ZrPd8Al2 [Immm]
functional: r²SCAN
Zr-site Vzz: -1.44 ×10²¹ V/m²
EFG asymmetry (Zr): 0.77
Zr quadrupolar coupling constant CQ (absolute value): 6.11 MHz
highest nuclear quadrupole resonance frequency of zirconium: 1.68 MHz
Al-site Vzz: 1.09 ×10²¹ V/m²
EFG asymmetry (Al): 0.72

MoO6WZn2 [P2_1/c]
functional: r²SCAN+U
Zn-site Vzz: -5.37 ×10²¹ V/m²
EFG asymmetry (Zn): 0.45
Zn quadrupolar coupling constant CQ (absolute value): 15.8 MHz
highest nuclear quadrupole resonance frequency of zinc: 4.58 MHz
W-site Vzz: 23.6 ×10²¹ V/m²
EFG asymmetry (W): 0.54

Ag5Ga2In [Immm]
functional: r²SCAN
In-site Vzz: 3.07 ×10²¹ V/m²
EFG asymmetry (In): 0.56
In quadrupolar coupling constant CQ (absolute value): 57.3 MHz
highest nuclear quadrupole resonance frequency of indium: 9.29 MHz
Ga-site Vzz: 4.90 ×10²¹ V/m²
EFG asymmetry (Ga): 0.90

As2Ni2Sr [I4/mmm]
functional: r²SCAN
Sr-site Vzz: -1.10 ×10²¹ V/m²
EFG asymmetry (Sr): 0.00
Sr quadrupolar coupling constant CQ (absolute value): 8.10 MHz
highest nuclear quadrupole resonance frequency of strontium: 1.35 MHz
Ni-site Vzz: 1.27 ×10²¹ V/m²
EFG asymmetry (Ni): 0.00

Cu2Zn3 [Fdd2]
functional: r²SCAN
Cu-site Vzz: -1.69 ×10²¹ V/m²
EFG asymmetry (Cu): 0.26
Cu quadrupolar coupling constant CQ (absolute value): 9.01 MHz
highest nuclear quadrupole resonance frequency of copper: 4.56 MHz

2H-AlCuO2
functional: r²SCAN
Cu-site Vzz: -7.53 ×10²¹ V/m²
EFG asymmetry (Cu): 0.00
Cu quadrupolar coupling constant CQ (absolute value): 40.0 MHz
highest nuclear quadrupole resonance frequency of copper: 20.0 MHz
Al-site Vzz: 0.97 ×10²¹ V/m²
EFG asymmetry (Al): 0.00
lab value: AlCuO2 (R-3m): quadrupole coupling = 56.24 MHz (for Cu, for ⁶³Cu, at 298 K, by nuclear quadrupole resonance)

Al15Er4Y [R-3m]
functional: r²SCAN
Y-site Vzz: 3.81 ×10²¹ V/m²
EFG asymmetry (Y): 0.00

F6KRbZr [P-31c]
functional: r²SCAN
F-site Vzz: 2.11 ×10²¹ V/m²
EFG asymmetry (F): 0.23

Y8IrPd2 [C2/m]
functional: r²SCAN
Pd-site Vzz: -9.03 ×10²¹ V/m²
EFG asymmetry (Pd): 0.43
Pd quadrupolar coupling constant CQ (absolute value): 144 MHz
highest nuclear quadrupole resonance frequency of palladium: 41.8 MHz

Ag2BaSSe3Sn [P1]
functional: r²SCAN+rVV10
S-site Vzz: 11.3 ×10²¹ V/m²
EFG asymmetry (S): 0.78
S quadrupolar coupling constant CQ (absolute value): 18.9 MHz
highest nuclear quadrupole resonance frequency of sulfur: 10.4 MHz

GaO8RbSe2 [P-3]
functional: r²SCAN
Rb-site Vzz: 4.59 ×10²¹ V/m²
EFG asymmetry (Rb): 0.00
Rb quadrupolar coupling constant CQ (absolute value): 14.8 MHz
highest nuclear quadrupole resonance frequency of rubidium: 7.42 MHz
Ga-site Vzz: -0.66 ×10²¹ V/m²
EFG asymmetry (Ga): 0.00

BaSrLa4O8 [Pmc21]
functional: r²SCAN
Ba-site Vzz: 4.23 ×10²¹ V/m²
EFG asymmetry (Ba): 0.60
Ba quadrupolar coupling constant CQ (absolute value): 24.2 MHz
highest nuclear quadrupole resonance frequency of barium: 12.8 MHz
Sr-site Vzz: 5.36 ×10²¹ V/m²
EFG asymmetry (Sr): 0.02

CeGaNi [P-62m]
functional: r²SCAN
Ga-site Vzz: -2.95 ×10²¹ V/m²
EFG asymmetry (Ga): 0.85
Ga quadrupolar coupling constant CQ (absolute value): 12.2 MHz
highest nuclear quadrupole resonance frequency of gallium: 6.80 MHz

HfPd14In [P4/mmm]
functional: r²SCAN
Hf-site Vzz: -5.55 ×10²¹ V/m²
EFG asymmetry (Hf): 0.00
Hf quadrupolar coupling constant CQ (absolute value): 453 MHz
highest nuclear quadrupole resonance frequency of hafnium: 97.0 MHz
In-site Vzz: -1.00 ×10²¹ V/m²
EFG asymmetry (In): 0.00

L12 AlTi3
functional: r²SCAN
Ti-site Vzz: -2.14 ×10²¹ V/m²
EFG asymmetry (Ti): 0.00
Ti quadrupolar coupling constant CQ (absolute value): 12.8 MHz
highest nuclear quadrupole resonance frequency of titanium: 2.74 MHz
Al-site Vzz: -0.13 ×10²¹ V/m²
EFG asymmetry (Al): 0.00

NbWSe4 [P-6m2]
functional: r²SCAN+rVV10
Nb-site Vzz: -7.57 ×10²¹ V/m²
EFG asymmetry (Nb): 0.03
Nb quadrupolar coupling constant CQ (absolute value): 58.5 MHz
highest nuclear quadrupole resonance frequency of niobium: 9.76 MHz
W-site Vzz: -19.2 ×10²¹ V/m²
EFG asymmetry (W): 0.00